DFT results

Ge$_{2}$PbSi (space group Pmm2, No. 25)
functional: DFT (LDA)
computed E$_{gap}$: 0.00 eV

AsAuCa$_{2}$ (space group Fm$\bar{3}$m, No. 225), -1.5% (110) biaxial strain
functional: hybrid DFT (HSE06)
computed E$_{gap}$: 0.32 eV

N$_{6}$Nb$_{5}$ (space group P6$_{3}$/mcm, No. 193), -1% (11$\bar{2}$0) biaxial strain
functional: DFT (PBE)
computed E$_{gap}$: 0.00 eV

Ba$_{2}$BiO$_{6}$Ta (space group Pmm2, No. 25), same cell size and shape as Pb$_{2}$BiTaO$_{6}$
functional: PBE0@PBE
computed E$_{gap}$: 3.42 eV
experimental value: Ba2BiO6Ta (R-3): band gap = 3.2 eV (film, 40 nm, optical absorption)

C$_{4}$Hf$_{3}$Nb$_{3}$ (space group P3m1, No. 156), at p = 8 GPa
functional: DFT (PBEsol)
computed E$_{gap}$: 0.00 eV

CuPt-ordered In2PAs (space group R3m), +1% uniaxial strain along [0001], other dimensions held
functional: PBE+D3(BJ)
computed E$_{gap}$: 0.00 eV

ordered Sn$_{0.25}$Ge$_{0.5625}$Si$_{0.1875}$ (space group P3m1, No. 156)
functional: hybrid DFT (HSE06)
remark: doubtful: the step to a band edge, which was taken from another method's bands, may not hold here
computed E$_{gap}$: 0.00 eV

LaO$_{3}$Y (space group P3m1, No. 156)
functional: GW (G₀W₀@PBE)
computed E$_{gap}$: 5.69 eV

CaSrF4 (space group P4/nmm)
functional: HSE06@PBE
computed E$_{gap}$: 7.54 eV

ordered Sn$_{0.5}$Ge$_{0.5}$Se$_{2}$, 2D sheet
functional: DFT (PBEsol)
computed E$_{gap}$: 0.26 eV

GaN$_{4}$ScY$_{2}$ (space group R3m, No. 160), same cell size and shape as Y$_{2}$ScInN$_{4}$
functional: DFT (r2SCAN)
computed E$_{gap}$: 1.08 eV

BiSr (space group Cmcm, No. 63), at p = 6 GPa
functional: WC
computed E$_{gap}$: 0.00 eV

BiSbSe4 (space group Cmcm)
functional: hybrid DFT (HSE06)
computed E$_{gap}$: 1.07 eV

PtIrGe2 (space group Pmc21), +1.6% biaxial strain in the (001) plane, other dimensions held
functional: DFT (PBEsol)
computed E$_{gap}$: 0.00 eV

wurtzite AlN (space group P63mc), on the lattice of GaN
functional: PBE0@PBE
computed E$_{gap}$: 5.46 eV
experimental value: unstrained AlN (wurtzite, P63mc): band gap = 6.1 eV (0 K)

B20 RuSi
functional: DFT (PBE)
computed E$_{gap}$: 0.23 eV
experimental value: band gap = 0.31 eV (activated resistivity)